Calculated properties

scheelite-type scandium vanadate (I4$_{1}$/a), (1 0 1) surface plane, film thickness 8.8 Å
functional: hybrid DFT (HSE06)
specific surface energy: 0.76 J/m2

PtS$_{2}$ (platinum disulfide) (R-3m), 2D sheet, 1L nanosheet
functional: LDA (VWN)
calculated bandgap energy: 1.76 eV
observed: PtS2 (1T layered, P-3m1): band gap 1.03 eV (few layers, film, 3.8 nm, 77 K, STS)

chalcopyrite silver indium selenide (I-42d), (1 1 0) surface plane, film thickness 8.6 Å
functional: WC
conduction band minimum below the vacuum level: 4.61 eV

PtIr$_{2}$Ti$_{3}$ (P4/mmm)
functional: rev-vdW-DF2
remark: doubtful: it includes the strain energy of another functional's geometry
formation enthalpy: -0.88 eV atom⁻¹

PtCoB$_{2}$ (C2/m)
functional: HSEsol+SOC
cell volume per atom: 8.9 Å^3/atom

PbSi$_{2}$C$_{3}$ (P3m1)
functional: DFT (r2SCAN)
median energy of optical excitations: 5.944 eV

Cr5Ge3C (P63/mcm), Co substituting for Cr (8-fold site), 1 in 20
functional: DFT (PBEsol)
lattice parameter along the a axis: 6.981 Å
unit cell dimension c: 4.929 Å
average nearest-neighbor distance at the 8-coordinate dopant site: 2.443 Å
ΔV$_{atom}$/V$_{atom}$: -0.202 %

MgSi$_{2}$O$_{5}$ (Cmcm), (0 0 1) surface plane, film thickness 9.6 Å
functional: hybrid DFT (HSE06)
conduction band minimum below the vacuum level: 3.26 eV

In$_{2}$Pd$_{4}$LaMg (R-3m), (11-20) surface plane, film thickness 11.3 Å
functional: DFT (PBEsol)
specific surface energy: 1.15 J/m2

scheelite-type lutetium orthovanadate (I4$_{1}$/a), gadolinium atom occupying a lutetium lattice site (Gd$_\text{Lu}$), site fraction 1/4
functional: HSEsol
calculated largest energy gap near the Fermi level: 4.381 eV
calculated energy of the lowest unoccupied state relative to the highest occupied state: 4.381 eV
net magnetic moment of the simulation cell (spin only): 7 μ_B
largest on-site spin moment: 6.886 μ_B
observed: undoped LuVO4 (I41/amd): band gap 3.8 eV (single crystal)

SnCuAg$_{2}$Se$_{4}$ (I-42m)
functional: r2SCAN+SOC
D(E) averaged from about 0.4 eV below to about 0.4 eV above E$_{F}$: 0.498 states/eV per atom

TaMo3 (C2/m)
functional: hybrid DFT (HSE06)
remark: doubtful: it includes the strain energy of another functional's geometry
formation enthalpy: -0.14 eV atom⁻¹

GaZn$_{5}$Ca$_{6}$ (Cmmm), (0 1 0) surface plane, film thickness 15.3 Å
functional: SG4
calculated bandgap energy: 0.00 eV

Ba$_{4}$O$_{3}$ (P-43m), calcium atom occupying a barium lattice site (Ca$_\text{Ba}$), site fraction 1/16
functional: DFT (r2SCAN)
lattice parameter along the a axis: 6.012 Å
average nearest-neighbor distance at the 3-coordinate dopant site: 2.279 Å
ΔV$_{atom}$/V$_{atom}$: -2.395 %

Ru$_{4}$VZr$_{5}$ (P4/mmm), (1 0 1) surface plane, film thickness 12.7 Å
functional: hybrid DFT (HSE06)
magnetic moment: 0.22 μ_B/atom

ZnMo$_{2}$Ti$_{3}$ (P4/mmm), (1 0 1) surface plane, film thickness 6.0 Å
functional: DFT (PBEsol)
vacuum work function: 3.55 eV

InZnHf$_{2}$ (P4/mmm), (1 1 0) surface plane, film thickness 4.3 Å
functional: DFT (PBEsol)
D(E) averaged from about 0.2 eV below to about 0.2 eV above E$_{F}$: 1.710 states/eV per atom

Zn$_{7}$CaO$_{8}$ (P3m1)
functional: DD-r2SCANH
calculated largest energy gap near the Fermi level: 3.336 eV
calculated energy of the lowest unoccupied state relative to the highest occupied state: 3.336 eV

Mg$_{15}$Si (P-6m2), neutral native silicon interstitial (Si$_\text{i}$), calculated in a cell of 48 atoms
functional: TM
D(E) averaged from about 0.4 eV below to about 0.4 eV above E$_{F}$: 0.405 states/eV per atom

SnGa$_{2}$Y$_{5}$ (Fmmm), neutral tin vacancy (V$_\text{Sn}$), 32-site supercell, all Δμ = 0 relative to the elemental phases
functional: DFT (LDA)
remark: doubtful: it includes the strain energy of another functional's geometry
formation enthalpy: 4.01 eV

Co2NiCu (R3m), (11-20) surface, 4.9 Å film
functional: DFT (r2SCAN)
vacuum work function: 4.45 eV

ZnSc$_{3}$Mg, (010)-oriented slab, ~10 Å slab cut parallel to {001} of the tetragonal parent structure, with Y occupying the outermost Sc sites
functional: hybrid DFT (HSE06)
D(E) averaged from about 0.2 eV below to about 0.2 eV above E$_{F}$: 0.617 states/eV per atom

MgScZr (P4/nmm), neutral Zr-on-Sc antisite, 24-atom cell
functional: hybrid DFT (HSE06)
D(E) averaged from about 0.4 eV below to about 0.4 eV above E$_{F}$: 0.697 states/eV per atom

SrCuIn3 (I4mm), Fe substituting for Cu, 1 in 5
functional: hybrid DFT (HSE06)
D(E) averaged from about 0.4 eV below to about 0.4 eV above E$_{F}$: 0.346 states/eV per atom
spin polarization near E$_{F}$: 0.52 %
largest on-site spin moment: 3.154 μ_B

In$_{3}$Se$_{4}$ (C2/m), (1 1 0) surface plane, film thickness 11.4 Å
functional: DFT (PBEsol)
calculated bandgap energy: 0.00 eV
observed: In3Se4 (phase not stated): optical gap 0.55 eV (approximate, self-doped n-type)

Cr$_{2}$Sc$_{2}$CSi$_{2}$ (C2/m), (1 0 0) surface plane, film thickness 8.5 Å
functional: DFT (r2SCAN)
magnetic moment: 0.66 μ_B/atom

GaScY (P4/nmm)
functional: optB86b-vdW+U
D(E) averaged from about 0.4 eV below to about 0.4 eV above E$_{F}$: 1.251 states/eV per atom

Au$_{2}$Y$_{7}$Te$_{2}$ (Imm2)
functional: hybrid DFT (HSE06)
D(E) averaged from about 0.4 eV below to about 0.4 eV above E$_{F}$: 0.670 states/eV per atom

AlAu$_{5}$Mg$_{4}$ (P4/mmm), (1 1 0) surface plane, film thickness 9.2 Å
functional: DFT (r2SCAN)
D(E) averaged from about 0.2 eV below to about 0.2 eV above E$_{F}$: 0.308 states/eV per atom

Al$_{6}$Cu$_{7}$ (R-3m), (10-11) surface plane, film thickness 8.3 Å
functional: SOGGA
calculated bandgap energy: 0.00 eV

Nb$_{5}$Se$_{4}$ (I4/m), nickel atom occupying a niobium lattice site (Ni$_\text{Nb}$) (7-fold site), site fraction 1/15
functional: GFN1-xTB (tight binding)
D(E) averaged from about 0.4 eV below to about 0.4 eV above E$_{F}$: 1.606 states/eV per atom

Al$_{5}$Sc$_{4}$Ba (P4/mmm), gallium atom occupying an aluminum lattice site (Ga$_\text{Al}$) (site 3 of 3), site fraction 1/20
functional: hybrid DFT (HSE06)
D(E) averaged from about 0.4 eV below to about 0.4 eV above E$_{F}$: 0.439 states/eV per atom